Calculated properties

tetragonal WCo3CuAl3 (space group P4mm); MACE-MPA-0 (machine-learned potential); E_f -0.1 eV per atom
Li4PbP2 (space group R-3m); MACE-MPA-0 (machine-learned potential); polycrystalline shear modulus in the Voigt-Reuss-Hill approximation 13.76 GPa; E_Hill 34.13 GPa; c11 59.20 GPa; c12 2.74 GPa; c13 1.64 GPa; c33 67.15 GPa
tetragonal Sr3NiN2O (space group P4/mmm), +0.75% biaxial strain in the (001) plane; PBEsol (remark: doubtful: the gap is so narrow that the bands may be inverted); electron band mass 2.84 m_0
orthorhombic TaNbRu2Cu4 (space group Pmm2), +2% uniaxial strain along [001], other dimensions held; PBEsol; computed band-gap energy 0.0 eV
orthorhombic Ni3GeS4 (space group Pmm2); N12; volume 16 Å³ per atom
MnRh2Al4 (space group P4/mmm); PBEsol; c33 231.4 GPa; c44 74.49 GPa; frequency of the highest optical mode at Γ in the computed cell 373.1 cm⁻¹; largest on-site spin moment 1.639 Bohr magnetons; VRH Poisson's ratio 0.307; speed of sound (longitudinal, polycrystalline) 6.431 km/s
orthorhombic Nb15Mn (space group Cmmm); PBEsol; volume 17 Å³ per atom
tetragonal Zr8W (space group I4/mmm); PET-OMAD-S (machine-learned potential); E_f 0.1 eV per atom
L10 NiPt (space group P4/mmm), +2.4% biaxial strain in the (100) plane; HSE06; computed band-gap energy 0.0 eV [experiment: unstrained Pt0.5Ni0.5 (alloy, disordered fcc, Fm-3m): band gap = 0 eV (a metal, no gap)]
orthorhombic FeC4O4 (space group Ibam), on the lattice of RuC4O4; HSE06; computed smallest valence-to-conduction band gap at the same k-point 2.726 eV
monoclinic C2H9N4O4As (space group Cc); HSE06+D3; average As-site bond length (4 nearest neighbors) 1.646 Å
cubic vanadium ditelluride (space group Pa-3); LDA; B0 75 GPa
orthorhombic MnGa2BiO8 (space group Cmmm), on the lattice of MnGa2SbO8; r2SCAN; average nearest-neighbor distance ⟨dNN⟩ 1.892 Å; average Bi-site bond length (6 nearest neighbors) 2.064 Å
YGa2AlN4 (space group I-4); SevenNet-l3i5 (machine-learned potential); lowest Γ-point phonon frequency excluding acoustic modes (imaginary reported as negative) 167.8 cm⁻¹
LaIrC2 (space group P41); optPBE-vdW (remark: doubtful: it includes the strain energy of another functional's geometry); E_f -0.4 eV per atom
GdCoPbSi2 (space group Fmm2); PBEsol+DMFT; largest local d moment surviving at long times in the paramagnet 0.042 Bohr magnetons; maximum instantaneous local moment of a d shell 1.319 Bohr magnetons; quasiparticle mass renormalisation 1.089
monoclinic C8H10P2 (space group P2_1/c); r2SCAN+D3(BJ) (remark: doubtful); electron band mass 1.81 m_0
tetragonal Cs2HAuI6 (space group I4/mmm); PBEsol; electron band mass 0.55 m_0
indium vanadate-III, +2% biaxial strain in the (001) plane; HSE06; lattice constant a 5.834 Å; length of lattice vector b 8.754 Å; cell parameter along the c axis 6.559 Å; D_calc 4.556 g/cm3; average nearest-neighbor distance ⟨dNN⟩ 1.775 Å; shortest In nearest-neighbour distance 2.158 Å [experiment: InVO4 (Cmcm): a = 5.765, b = 8.542, c = 6.592 Å (on the paper's own axes); unstrained InVO4 (phase not stated): density = 4.61 g/cm³ (crystalline phase)]
orthorhombic TaBi2PO10 (space group Fmmm), at 8 GPa; r2SCAN; mean density of states in a window of roughly ±0.4 eV centred on EF 0.237 states/eV per atom
ZrRuZn5 (space group P4/mmm); LDA; computed band-gap energy 0.0 eV
orthorhombic Ba2Cu3O5 (space group Cmmm); r2SCAN; E_f -1.6 eV per atom
orthorhombic Pd3ZnO6 (space group Cmmm), -1% uniaxial strain along [010]; PET-OMAD-S (machine-learned potential); volume 11 Å³ per atom
RbMgP (space group P4/nmm); rSCAN; volume 27 Å³ per atom
orthorhombic ZnGa2Po4 (space group Ama2); SOGGA (remark: doubtful: it includes the strain energy of another functional's geometry); energy relative to the ordered I-4 structure 11.82 meV/atom
monoclinic FeNb2TeS5 (space group Cm); LDA; computed band-gap energy 0.0 eV
B2 IrAl (space group Pm-3m); PET-OMat-S (machine-learned potential); volume 14 Å³ per atom
orthorhombic yttrium scandate (space group Pnma), +1.5% uniaxial strain along [100]; HSE06; absorption edge at α = 10 μm⁻¹ 6.595 eV; reflectance at 589 nm 11.24 %; real part of the complex refractive index at 589 nm 2.009; extinction coefficient at 589 nm 0.000; real part of the complex refractive index at 193 nm 2.723; extinction coefficient at 193 nm 0.046
TeAsBr (space group P3m1); rev-vdW-DF2; E_f -0.4 eV per atom
tetragonal TiSiC2 (space group P-4m2); PET-MAD-S 1.6 (machine-learned potential); volume 12 Å³ per atom
triclinic C15H10O2 (space group P-1); r2SCAN+D3(BJ) (remark: doubtful: the cell isn't fully relaxed); volume 9 Å³ per atom [experiment: volume = 9.78 Å³/atom (296 K, diffraction)]
rhombohedral InGa2Al3As6 (space group R3); r2SCAN; elastic Debye temperature θD 347.7 K